Compound; Space group; System; Theory; Average volume per atom [Å^3/atom]; experiment
Mg2ScPt9; R-3m, no. 166; -; MACE-MPA-0 (machine-learned potential); 17.6; -
C22H14; P-1, no. 2; -; HSE06+D3; 9.3; volume 9.52 Å³/atom (293 K, diffraction)
HfCo2Ga; P42/mmc; -; DFT (PBEsol); 13.3; -
GeTiO3; P4mm, no. 99; at 16 gigapascals; OFR2; 10.8; -
RbNaBa2P2; P-4m2, no. 115; -; HSE06 hybrid DFT; 35.9; -
TaNb2Ni2Al7; Cm, no. 8; -; r2SCAN meta-GGA; 15.0; -
C6N4; P-43m, no. 215; -; HSE06+D3(BJ); 6.3; -
Ni3Te4; C2/m, no. 12; -; PET-OMat-S (machine-learned potential); 20.4; -
CS2; P4_2/mnm, no. 136; (001) in-plane biaxial strain of +2.25%; r2SCAN+D3(BJ); 27.4; -
antiperovskite Ba3SnO; -; (110) in-plane biaxial strain of +1.2%; mBEEF; 33.5; unstrained Ba3SnO (Pm-3m): volume 32.34 Å³/atom (diffraction)
LaZrN2; R-3m, no. 166; -; PET-MAD-S 1.6 (machine-learned potential); 14.6; -
CClN; I4mm, no. 107; at 1.5 gigapascals; r2SCAN+rVV10; 19.8; CClN (Pmmn) at ambient pressure: volume 21.63 Å³/atom (diffraction)